Calculated properties

PBEsol gives TiCo2Al3 (P4/mmm) a mean atomic volume of 13 Å^3/atom.
HSE06 gives HfCuPd3Zn (R3m) (on the lattice of HfMn3CuZn) a density of electronic states g(E) within roughly 0.2 eV on either side of the Fermi level of 0.388 states/eV per atom.
r2SCAN predicts that Hf2N2S (P6_3/mmc) (remark: without LO-TO splitting) has a highest optical phonon frequency at Γ of 644 cm^-1.
SevenNet-l3i5 (machine-learned potential) predicts that SrMn2NAs (Cmcm) has a bulk modulus B_0 of 60 GPa.
optB88-vdW gives In2ZrN2 (R-3m) a harmonic average of the effective mass of holes over crystal directions of 0.179 m0.
r2SCAN predicts that Mg2SnGeN4 (I-4) has a formation energy per atom of -0.6 eV per atom.
optB86b-vdW gives MgY3N (Pm-3m) a mean atomic volume of 23 Å^3/atom.
r2SCAN gives Sn7Si3 (R3m) a second-order elastic constant C44 of 28.58 GPa, a ν (Hill average) of 0.249, an empirically estimated Vickers hardness of 4.776 GPa, a polycrystalline P-wave velocity of 4.345 km/s, a transverse acoustic velocity v_T in polycrystalline form of 2.513 km/s and a Debye characteristic temperature from elastic data of 266.3 K.
PET-OMat-S+D3(BJ) (machine-learned potential) predicts that TlInCl4Br2 (P1) has a Voigt–Reuss–Hill shear modulus of 6.88 GPa, a Young's modulus (Voigt–Reuss–Hill average) of 17.58 GPa, a frequency of the highest optical mode at Γ in the computed cell of 249.2 cm^-1, a ΔE_mix vs. Cm TlCl2Br and Cm InCl2Br of -0.277 meV atom⁻¹ and a ν (Hill average) of 0.278.
r2SCAN+D3(BJ) gives ZnAl2SnO6 (P-3m1) (in the CdAl2SnO6 lattice) an average nearest-neighbor distance ⟨d_NN⟩ of 1.893 Å and an average nearest-neighbor distance at the 6-coordinate Zn site of 2.124 Å.
PET-OMat-S (machine-learned potential) gives Ag4SiGeTe6 (Cm) a formation energy per atom of -0.1 eV per atom.
When ZrS (NaCl type, Fm-3m) is measured, the band gap is 0 eV (a metal, no gap). LDA (VWN) gives zirconium monosulfide (P4/nmm) a calculated band gap of 0.0 eV.
HSE06 predicts that ZnHgS2 (P-4m2) (remark: doubtful: it includes the strain energy of another functional's geometry) has a ΔE_mix vs. F-43m ZnS and F-43m HgS of 16.90 meV atom⁻¹.
MVS predicts that LuGa2N3 (Imm2) has a harmonic average of the effective mass of holes over crystal directions of 1.444 m0.
Experiment gives CeAgGe (P63mc) a volume of 22.98 Å³/atom (diffraction). PBEsol gives CeAgGe (P6_3mc) a mean atomic volume of 22 Å^3/atom.
B1WC gives Rb4SSe (P4/mmm) a calculated min. direct gap of 2.897 eV.